DFT results

At the GW (G0W0@LDA) level, TiSiO4 (titanium orthosilicate) (F-43m, No. 216) (initial symmetry F-43m) shows a calculated Eg^dir of 7.509 eV. According to optB88-vdW, Hg2PCl (P3m1, No. 156) has a volume per atom of 29.3 Å3/atom. According to PET-OMat-S (machine-learned potential), ordered Si0.5Ge0.5 (P-3m1, No. 164) (under biaxial strain of +2.4% in the (11-20) plane, other dimensions fixed) (remark: without LO-TO splitting) has a highest-frequency Γ mode without LO–TO splitting of 452 cm-1. Measurements on Si0.5Ge0.5 (diamond-type random alloy, Fd-3m) find a highest zone-centre phonon of 490 cm⁻¹ (film, 300 K, Raman scattering). At the optB88-vdW level, Y2GeSnO7 (Cm, No. 8) ((010) biaxial strain, ε = -0.75%) (remark: doubtful) shows a mh* (harmonic average over directions) of 2.362 m₀. At the r²SCAN level, MoV4P5 (R-3m) (at 8 GPa) shows a calculated band-gap energy of 0.00 eV. According to GGA-PBEsol, a two-dimensional (2D) nanosheet of BiCl3 (bismuth trichloride) has an electron affinity of 4.32 eV. At the PW91 level, ordered W0.5Mo0.5SeTe (P-6m2, No. 187) shows a calculated Eg^dir of 0.436 eV. At the GGA-PBE level, ScInO3 (C2/m, No. 12) ((010) biaxial strain, ε = +2%) shows an average in-plane stress (tensile positive) of 5.258 GPa.